Simulation summary

Formula & Symmetry & Functional & Remark & Volume [Å3/atom] & expt. \\
\hline
CdSnAs2 & Fdd2 & DFT-r2SCAN & - & 28.4 & - \\
BaSrZnP2 & Cmc21, No. 36 & DFT-PBEsol & - & 26.0 & - \\
Ta8Co & I4/mmm, No. 139 & PET-OMat-S (machine-learned potential) & - & 17.4 & - \\
Mg3Tl4Al2 & C2/m, No. 12 & WC & - & 23.2 & - \\
RhPtO2 & R-3m, No. 166 & DFT-r2SCAN & - & 11.9 & - \\
PtCuO2 & R-3m, No. 166 & PET-MAD-S 1.6 (machine-learned potential) & - & 11.0 & - \\
beta-calcium nitride & - & DFT-r2SCAN & - & 18.1 & - \\
Pd6AlIn & Fm-3m & DFT-r2SCAN & - & 15.3 & - \\
RbAgI2 & I-4m2, No. 119 & DFT-HSE06 & - & 40.2 & - \\
Gd2S3 & Pnma & PET-OMat-S (machine-learned potential) & - & 22.3 & volume 22.06 Å³/atom (293 K, diffraction) \\
Cu2AgIn2Sn & P-4m2 & PET-OMAD-S (machine-learned potential) & - & 19.6 & - \\
CdAs2 & P21/c & DFT-r2SCAN & - & 27.5 & - \\
Pb4CdTe3S2 & Imm2, No. 44 & DFT-r2SCAN & - & 30.3 & - \\
WN2 (tungsten dinitride) & Fm-3m, No. 225 & DFT-PBEsol & - & 9.7 & WN2 (R-3m): volume 13.18 Å³/atom (diffraction) \\
CrFe2Pd8 & C2/m, No. 12 & DFT-PBEsol & not the ground state & 14.0 & - \\
Sr2Ca2Mg2P2BiSb & Cm & DFT-HSE06 & - & 29.0 & - \\
Sc3Ru2Au & P4/mmm, No. 123 & MACE-MPA-0 (machine-learned potential) & - & 17.6 & - \\
TiRuRhAl & F-43m & DFT-PBEsol & - & 13.6 & - \\
CdZn2S3 & R3m, No. 160 & Stillinger-Weber (force field) & - & 21.4 & - \\
CaAlSiH & P3m1, No. 156 & AM05 & - & 16.8 & - \\
TaCo2Ga & Fm-3m & MACE-MPA-0 (machine-learned potential) & - & 13.0 & volume 12.99 Å³/atom (diffraction) \\
HfFe5 & F-43m, No. 216 & DFT-HSE06 & - & 13.9 & - \\
In2AlP3 & Cm, No. 8 & PET-OMat-S+D3(BJ) (machine-learned potential) & - & 23.6 & - \\
RuCo4Cu3 & Pmmm, No. 47 & SevenNet-0 (machine-learned potential) & - & 11.8 & - \\
HfTi2Mo9 & Immm, No. 71 & r²SCAN+SOC & - & 16.0 & - \\
Nb4Co3Ni3Al2 & Pm, No. 6 & DFT-PBEsol & - & 13.0 & - \\
Ba2IrRh3Ga10 & Cm, No. 8 & DFT-r2SCAN & - & 20.0 & - \\
Ta2Mo5 & R-3m, No. 166 & EAM (force field) & - & 16.2 & - \\
NaLiMgZrSe4 & P2/m, No. 10 & DFT-r2SCAN & - & 22.0 & - \\
Hf3Zr3Al2C2 & Cm, No. 8 & PET-OMat-S (machine-learned potential) & - & 17.7 & - \\
Zr2TiPt9 & P-3m1, No. 164 & DFT-r2SCAN & - & 15.9 & - \\
Ca4Bi4O8IBrCl2 & Cm, No. 8 & DFT-PBEsol & - & 19.4 & - \\